First-principles data

ordered Sc$_{0.6}$In$_{0.4}$N [R$\bar{3}$m] (+2.4% biaxial strain in the (0001) plane) was studied in PBEsol, where its calculated band gap equals 1.20 eV.
Hf$_4$N$_4$SO [Cm] was studied in HSE06, where its calculated band gap equals 4.10 eV.
HfO$_2$ [P6$_4$22] was studied in HSE06@PBE, where its calculated band gap equals 5.98 eV. When HfO2 (phase not stated) is measured, the band gap is 6.0 eV.
Within PBE0, LaScF$_6$ [P2/m] (on the lattice of LaLuF6) is found to have a calculated band gap of 7.85 eV.
AlB3N2As2 [Pmm2] was studied in HSE06@PBE, where its calculated band gap equals 0.93 eV.
Within PBEsol, HfPbO$_4$ [P$\bar{4}$m2] is found to have a calculated band gap of 0.51 eV.
Within HSEsol, BaSrZr$_2$O$_6$ [Pmm2] is found to have a calculated band gap of 4.73 eV.
Within PBE, TaMoN$_2$Cl$_2$ [P$\bar{6}$m2] is found to have a calculated band gap of 0.00 eV.
Within LDA, WMoIrPt [Pmm2] is found to have a calculated band gap of 0.00 eV.
Within WC, V$_2$W$_2$CN$_3$ [Pmm2] is found to have a calculated band gap of 0.00 eV.
Within LAK, SnGe [Pmma] (-0.8% uniaxial strain along [100]) is found to have a calculated band gap of 0.00 eV.
A two-dimensional (2D) nanosheet of ZrTiSn$_2$S$_8$ was studied in HSE06, where its calculated band gap equals 1.69 eV.
ordered Mg$_{0.5}$Zn$_{0.5}$O [Pmn2$_1$] (+1.6% biaxial strain in the (001) plane) was studied in GW (G₀W₀@PBE), where its calculated band gap equals 3.42 eV. Experiment gives Mg0.5Zn0.5O (alloy) a band gap of 4.5 eV (film, metastable solid solution).
Within GW (G₀W₀@PBEsol), MgZnSSe [P3m1] is found to have a calculated band gap of 3.23 eV.
Within PBE, NiCo$_2$SiGe [P$\bar{6}$m2] is found to have a calculated band gap of 0.00 eV.
hexagonal CdTe (+3% biaxial strain in the (0001) plane, other dimensions held) was studied in HSE06@PBE, where its calculated band gap equals 1.07 eV. Experiment gives CdTe (P63mc) a band gap of 1.47 eV (film, UV-Vis absorption).
Pb$_2$NbZrO$_6$ [P4/mmm] was studied in rSCAN, where its calculated band gap equals 0.00 eV.
Within LAK, CoNiAl$_2$ [P4/mmm] (-1.2% biaxial strain in the (110) plane) is found to have a calculated band gap of 0.00 eV.
Within LDA, alpha-Si3N4 [P31c] is found to have a calculated band gap of 4.58 eV. In the lab, it shows an optical gap of 5.6 eV (powder, diffuse reflectance edge).
Within HSE06, TiSiN2O [Cc] is found to have a calculated band gap of 3.77 eV.
Within HSE06, ordered Mg$_{0.5}$Cd$_{0.5}$Te [R3m] (+1.5% biaxial strain in the (0001) plane) is found to have a calculated band gap of 2.04 eV.
HfNbS$_4$ [I$\bar{4}$m2] (at 5 GPa) was studied in LDA, where its calculated band gap equals 0.00 eV.
Within HSE06@PBE, SnGa2O4 [Ama2] is found to have a calculated band gap of 4.06 eV.
Ga3AlP3As [P3m1] was studied in GW (G₀W₀@PBE), where its calculated band gap equals 1.70 eV.
ordered Ge$_{0.25}$Sn$_{0.75}$O$_2$ [P3] was studied in PBEsol, where its calculated band gap equals 2.17 eV.
CdZnGa$_4$O$_8$ [C2/m] (+1% biaxial strain in the (001) plane) was studied in HSE06@PBE, where its calculated band gap equals 2.27 eV.
bismuthinite (Bi$_2$S$_3$) (-2.4% biaxial strain in the (001) plane) was studied in HSE06, where its calculated band gap equals 1.93 eV. Experimentally, unstrained Bi2S3 (Pnma) has a band gap of 1.3 eV (298 K).
AlN was studied in PBE+D4, where its calculated band gap equals 4.26 eV. Measurements on it find a band gap of 6.2 eV (adamantine, 300 K).
Within HSE03, KLi$_2$AuO$_2$ [I4mm] is found to have a calculated band gap of 3.96 eV.
Ba$_2$ZrPbO$_6$ [P4/mmm] (-2% uniaxial strain along [110]) was studied in PBEsol, where its calculated band gap equals 0.50 eV.
ordered In$_{0.5}$Ga$_{0.5}$As [Cm] (Cm order with 39% unlike pairs) was studied in PBEsol, where its calculated band gap equals 0.00 eV. Measurements on In0.5Ga0.5As (alloy) find a band gap of 0.8 eV (polycrystal, 100 K, direct, n = 5e16 to 2.5e18 cm-3, photoconductivity).
Si3Ge2Sn [P3m1] (+0.5% biaxial strain in the (0001) plane) was studied in GW (G₀W₀@PBE), where its calculated band gap equals 0.55 eV.